Simulation summary

Formula  Symmetry  System  experimental value  Theory  Remark  Result
Ca<sub>2</sub>PI  R-3m, #166  -  -  GGA-PBE  -  computed widest gap near the Fermi level 1.689 eV; computed gap between filled and empty levels 1.689 eV
BaNCSCl (010) surface  P2<sub>1</sub>/m, #11  9.3 Å film  -  GGA-PBE  -  electron affinity 1.74 eV
CsKAgBiI<sub>5</sub>Br  Imm2, #44  -  -  GGA-PBEsol  doubtful: the cell and its end members may not have kept one structure  energy of mixing from CsKAgBiBr6 and CsKAgBiI6 in the F-43m structure 3.392 meV/atom
TaMo<sub>3</sub>N<sub>4</sub> (10-10) surface  P-3m1, #164  9.9 Å film  -  WC  -  work function 4.49 eV
MgAl<sub>2</sub> (0001) surface  P-3m1, #164  14.3 Å film  -  SevenNet-l3i5 (machine-learned potential)  -  surface energy 0.82 J/m²
InTe  P6<sub>3</sub>/mmc, #194  -  InTe (P63/mmc): band gap 1.8 eV (film, 2 layers, scanning tunnelling spectroscopy)  DFT-LDA  -  computed band gap 0.18 eV
Ga<sub>2</sub>Al<sub>3</sub>AsSb<sub>4</sub> (100) surface  Imm2, #44  6.5 Å film  -  GGA-PBE  -  surface energy 0.55 J/m²
Sn<sub>5</sub>Ge<sub>3</sub>  P-43m, #215  -  -  r2SCAN meta-GGA  -  density of states within about 0.4 eV of the Fermi level 0.068 states/eV per atom
CuSnP<sub>2</sub> (110) surface  I-42d, #122  7.9 Å film  -  DFT-LDA  -  work function 5.19 eV
CoAl  -  film with its surfaces parallel to the (110) planes, about 8 Å thick, with Ti for the outermost Al  -  GGA-PBE  -  mean distance to the nearest neighbour 2.450 Å; height between the outermost atoms 6.356 Å; distance from a replaced site to the nearest atom of the rest of the film 2.479 Å
SnSi<sub>2</sub>Ge<sub>3</sub> (100) surface  Pmn2<sub>1</sub>, #31  4.1 Å film, hydrogen-capped  -  GGA-PBE  -  electron affinity 3.10 eV
InPb<sub>4</sub>Te<sub>5</sub> (100) surface  I4/mmm, #139  9.0 Å film  -  AM05  -  ionization energy 3.88 eV